{"formula": "ScHfZnGa", "sg": "P4mm, no. 99", "xc": "GGA-PBEsol", "remark": "doubtful", "unscreened plasma energy in the basal plane [eV]": 2.277}
{"formula": "Ta2ZnAl", "sg": "I4/mmm, no. 139", "xc": "HSE", "V/N [Å3/atom]": 16}
{"formula": "zinc cyanamide", "sg": "C2/m, no. 12", "experimental value": "ZnCN2 (I-42d): volume 13.16 Å³/atom (293 K, diffraction)", "xc": "MS-B86bl", "V/N [Å3/atom]": 11}
{"formula": "BaCuZnGa2", "sg": "I-4m2", "xc": "r2SCAN+SOC", "D(E) averaged from about 0.2 eV below to about 0.2 eV above E_F [states/eV per atom]": 0.589}